First-principles data

- orthorhombic Co5Cu [Cmmm]: PBEsol+DMFT calculated band-gap energy 0.0 eV
- tetragonal Ti5Co4Nb [P4/mmm]: PET-OMat-S (machine-learned potential) arithmetic mean of the Voigt and Reuss shear moduli 49.38 GPa, E_Hill 133.4 GPa, elastic tensor component C11 210.5 GPa, elastic tensor component C12 131.9 GPa, elastic tensor component C13 119.4 GPa, elastic tensor component C33 183.6 GPa
- Re3S2Se2Te2 [P3m1]: rev-vdW-DF2 E_f 0.0 eV/atom
- trigonal V2TiSrO8 [P-3], constrained to the SrGeV2O8 lattice: HSEsol calculated band-gap energy 4.2 eV
- trigonal Zr5SSe9 [P3m1]: rVV10 E_f -1.4 eV/atom
- PbSi9C2 [P3m1]: LDA (remark: doubtful: it includes the strain energy of another functional's geometry) E_f 0.7 eV/atom
- monoclinic V2CaO6 [C2/m], ε_[010] = -0.5%, uniaxial: r2SCAN V/N 14 Å³ per atom
- rhombohedral CuScS2 [R-3m]: r2SCAN V/N 22 Å³ per atom; vs experiment: CuScS2 (P3m1): volume = 18.40 Å³/atom (diffraction)
- tetragonal Sn2CuPd9 [P4/mmm]: r2SCAN V/N 15 Å³ per atom
- orthorhombic C2N2S3 [Pnma], 2 GPa: HSE06+D3 V/N 17 Å³ per atom; vs experiment: C2N2S3 (Pnma) at ambient pressure: volume = 20.20 Å³/atom (diffraction)
- orthorhombic Ti3TaC2Ge2 [Pmm2]: MS0 electronic density of states near the Fermi level (within about 0.2 eV) 0.509 states/eV per atom
- cubic AlCoRuZr [F-43m]: PBEsol elastic tensor component C44 93.74 GPa, Hill-averaged Poisson ratio 0.286, isotropic aggregate VP 6.349 km/s, transverse acoustic velocity vT in polycrystalline form 3.477 km/s, Debye characteristic temperature from elastic data 475.6 K
- tetragonal Al2Ga5Sb7 [I-4m2], ε_[001] = -1.2%, uniaxial: PBEsol calculated band-gap energy 0.3 eV
- cubic Zn6Mo [Fm-3m]: r2SCAN electronic density of states near the Fermi level (within about 0.2 eV) 0.609 states/eV per atom, arithmetic mean of the Voigt and Reuss shear moduli 50.98 GPa, E_Hill 132.0 GPa, elastic tensor component C11 145.1 GPa, elastic tensor component C12 87.71 GPa, elastic tensor component C44 74.93 GPa
- monoclinic Mo3W [P2_1/m]: PBEsol E_f 0.4 eV/atom
- tetragonal ZnCaSe2 [I-42d]: MACE-MPA-0 (machine-learned potential) (remark: doubtful: it relaxed to a cell whose proportions differ from the given one's by over 8%) lowest ω_opt(Γ) (< 0 if imaginary) 69.16 cm^-1
- orthorhombic Ca3BaS4 [Cmmm], ordered, space group Imma: PET-OMat-S (machine-learned potential) V/N 26 Å³ per atom
- rhombohedral PbLa2I2 [R-3m], (001) biaxial strain, ε = +1%: HSE06+D3 V/N 41 Å³ per atom
- monoclinic Ge2H7NS [Cc]: HSE06 calculated band-gap energy 3.9 eV
- tetragonal Sr3BaS4 [P4/mmm]: AM05 Debye characteristic temperature from elastic data 308.8 K
- orthorhombic C3Se2 [Cmce]: r2SCAN calculated direct band gap 1.618 eV
- rhombohedral Zn3CdO4 [R-3m], (0001) biaxial strain, ε = -2%: HSE06 calculated direct band gap 1.962 eV, optical transition energy (median) 9.280 eV; vs experiment: Zn3CdO4 (alloy, P63mc): band gap = 2.46 eV (film, near-band-edge luminescence)
- trigonal Sn3As2Se6 [P-3]: PBEsol electronic density of states near the Fermi level (within about 0.4 eV) 0.182 states/eV per atom
- cubic Cu3Ti [Pm-3m], constrained to the TiPd3 lattice: HISS total magnetic moment per atom 0.6 μ_B/atom